Computed values

## CdHgSTe (R3m), (11-20) surface, 4.4 Å film
DFT-PBEsol results
average nearest-neighbor distance: 2.532 Å
film thickness measured between the outermost atomic centers: 3.030 Å
separation of the closest pair of atoms: 2.455 Å

## C54 titanium disilicide(100) surface (Fddd), film 6.0 angstroms in thickness
DFT (LDA) results
vacuum work function: 4.2 eV
lab value: TiSi2 (Fddd): work function = 3.95 eV

## trigonal Al3AuCo(11-20) surface (P3m1), film 6.1 angstroms in thickness
DFT-PBE results
DOS within ~0.2 eV of EF: 0.450 states/eV per atom

## CuPt-ordered In0.5Al0.5P(11-20) surface (R3m), film 8.0 angstroms in thickness
PET-MAD-S 1.6 (machine-learned potential) results
γ_surf: 0.8 J/m^2

## orthorhombic AlAs4GaIn2 (Pmm2), Cd incorporated on the Ga sublattice, on 1 of 4 sublattice sites
DFT-PBEsol results
remark: doubtful: it includes the strain energy of another functional's geometry
ΔE_sub: 0.9 eV

## 2H-cadmium iodide, 2D form, layer count 1
PBE+D3(BJ) results
conduction band minimum below the vacuum level: 3.8 eV

## RbInTe2 (I4/mcm)
PET-OMAD-S (machine-learned potential) results
cell volume per atom: 35 Å³ per atom

## Re7B3 (P63mc), neutral Re interstitial, 40-atom cell, B-rich
DFT-PBE results
remark: doubtful: it includes the strain energy of another functional's geometry
formation energy E_f: 8.5 eV

## rhombohedral ordered AlAs0.5Sb0.5(11-20) surface (R3m), film 8.5 angstroms in thickness
PET-OMat-S+D3(BJ) (machine-learned potential) results
γ_surf: 0.8 J/m^2

## trigonal CaGaGeH (P3m1)
SevenNet-l3i5 (machine-learned potential) results
cell volume per atom: 18 Å³ per atom
lab value: volume = 17.90 Å³/atom (diffraction)

## trigonal PbS2Se2Ti (P3m1)
rev-vdW-DF2 results
DOS within ~0.4 eV of EF: 0.418 states/eV per atom

## rhombohedral CHfNTi (R-3m), B incorporated on the C sublattice, 25% B-doped
DFT-PBEsol results
lattice constant a: 3.134 Å
lattice parameter c: 30.77 Å
average distance from the dopant site to its 6 nearest neighbors: 2.285 Å
change in average atomic volume: 1.396 %

## hexagonal Al5Mo(10-10) surface (P6322), film 12.7 angstroms in thickness
DFT-r2SCAN results
vacuum work function: 4.1 eV

## Cu3Ga (P63/mmc), (0001) surface, 4.3 Å film
revPBE+D3(BJ) results
remark: doubtful
DOS within ~0.2 eV of EF: 0.276 states/eV per atom

## monoclinic NbTa5(100) surface (P2/m), film 11.3 angstroms in thickness
PET-OMat-S (machine-learned potential) results
γ_surf: 2.5 J/m^2

## TiTaSi4 (Amm2)
DFT-PBEsol results
cell volume per atom: 14 Å³ per atom

## hexagonal tungsten mononitride (WN) (P63mc), (10-10) slab, film 7.5 angstroms in thickness
PW91 results
DOS within ~0.4 eV of EF: 0.575 states/eV per atom

## FeSi-type ruthenium monosilicide, Cu incorporated on the Ru sublattice, on 1 of 32 sublattice sites
DFT-r2SCAN results
calculated energy gap between occupied and unoccupied states: 0.000 eV

## PdAu (R-3m), (10-10) surface, 5.7 Å film
DFT-PBEsol results
γ_surf: 1.6 J/m^2

## anatase hafnia(100) surface, film 7.9 angstroms in thickness
DFT-PBEsol results
γ_surf: 1.1 J/m^2

## r-boron nitride (R3m), 2D form, layer count 1
DFT-HSE06 results
VBM depth below vacuum: 6.6 eV

## CoAg3 (Pm-3m)
DFT-PBEsol results
remark: not the ground state
formation enthalpy: 0.4 eV per atom

## Ta3CN2 (Imm2), (010) surface, 9.0 Å film
DFT-PBEsol results
γ_surf: 3.8 J/m^2

## Fe2Co3 (I4/mmm), (001) surface, 14.2 Å film
PW91 results
remark: doubtful: it includes the strain energy of another functional's geometry
γ_surf: 2.6 J/m^2

## Cd8S7Se (Cmmm), neutral Cd vacancy (site 4 of 4), 32-atom cell
DFT-r2SCAN results
mean radial displacement of the defect's first coordination shell (positive outward): 0.115 Å
largest displacement of a host atom: 0.125 Å

## chalcopyrite copper gallium diselenide (I-42d), with -1.6% equibiaxial strain applied parallel to (001)
HSEsol results
calculated largest energy gap near the Fermi level: 1.270 eV
calculated energy gap between occupied and unoccupied states: 1.270 eV
lab value: unstrained CuGaSe2 (chalcopyrite, I-42d): band gap = 1.68 eV

## orthorhombic cadmium sulphate (CdSO4) (Cmcm)
DFT-PBEsol results
cell volume per atom: 12 Å³ per atom
lab value: CdSO4 (Pmn21): volume = 12.12 Å³/atom (diffraction)

## Pb3GeTeSe3 (Cm)
DFT-PBE results
formation enthalpy: -0.4 eV per atom

## rhombohedral FeV (R-3m)
DFT-PBEsol results
DOS within ~0.4 eV of EF: 1.265 states/eV per atom
near-EF spin polarization: 49.34 %
largest on-site spin moment: 0.930 μB
polarization-averaged intraband plasma energy: 5.640 eV
intraband plasma frequency ωp (E ∥ ab): 5.637 eV
Drude plasma frequency for light polarized along c: 5.645 eV
lab value: FeV (Pm-3m): ordered moment = 0.9 μB (for Fe, ordered alloy, sublattice average, slight atomic disorder, neutron diffraction)

## TiMoN2 (P-3m1), (10-10) surface, 5.0 Å film
PET-OMAD-S (machine-learned potential) results
γ_surf: 1.8 J/m^2

## monoclinic CdCl4Hg3S8Sb4 (Pm)
DFT-PBE results
density ρ: 5.282 g/cm³
average nearest-neighbor distance: 2.547 Å
lattice constant a: 8.997 Å
cell parameter along the b axis: 4.055 Å
lattice parameter c: 13.78 Å
cell angle beta (conventional cell): 90.10 °

## monoclinic AgNa3SSb4Se7 (Cm)
PET-OMat-S (machine-learned potential) results
K0: 19 GPa